Computed values

Formula, Symmetry, measured, Method, Volume [Å³ per atom]
Ni3ZnGaSi, P-6m2, -, r2SCAN meta-GGA, 13
chalcopyrite zinc tin diphosphide, -, -, r2SCAN+rVV10, 22
CaGa4, I4/mmm, -, r2SCAN meta-GGA, 20
ScNbB4, Immm, -, r2SCAN meta-GGA, 9
lithium borofluoride, Pmn21, "LiBF4 (P3121): volume 12.67 Å³/atom (200 K, diffraction)", DFT (PBEsol), 10
WP, P-6m2, WP (Pnma): volume 14.39 Å³/atom (diffraction), r2SCAN meta-GGA, 14
LiMgSn4, I4/mcm, -, r2SCAN meta-GGA, 24
ThOS, P4/nmm, "volume 17.62 Å³/atom (100 K, diffraction)", r2SCAN meta-GGA, 18
silver tetrabromomercurate(II), I-4, -, r2SCAN meta-GGA, 32
Ni3Si7P10, Cm, -, r2SCAN meta-GGA, 17
CsK4Bi2, R-3m, -, r2SCAN+rVV10, 46
Li2CuTaSe4, P-42m, -, r2SCAN meta-GGA, 28
MgAl2Te3Se, R3m, -, r2SCAN+rVV10, 29
SrLa2Ti3O10, Cmcm, -, r2SCAN meta-GGA, 13
Li3Ge2Cl7, P-1, -, r2SCAN+rVV10, 22
γ-germanium(II) selenide, P63mc, GeSe (Pnma): volume 22.91 Å³/atom (diffraction), rev-vdW-DF2, 24
Na3Li4Be3Cl13, P63, -, DFT (PBEsol), 22
anhydrous potassium alum, R-3, KAl(SO4)2 (P321): volume 12.72 Å³/atom (diffraction), r2SCAN meta-GGA, 13
Zr6ReBi2, P-62m, -, r2SCAN meta-GGA, 23
LiMn3N, Pm-3m, -, r2SCAN meta-GGA, 13
KYTe2, R-3m, -, r2SCAN+rVV10, 35
zinc telluride, P42/mnm, ZnTe (F-43m): volume 28.22 Å³/atom (diffraction), r2SCAN+rVV10, 30
TiAu2, I4/mmm, volume 16.74 Å³/atom (diffraction), r2SCAN meta-GGA, 17
BiThTe, P4/nmm, -, optB86b-vdW, 31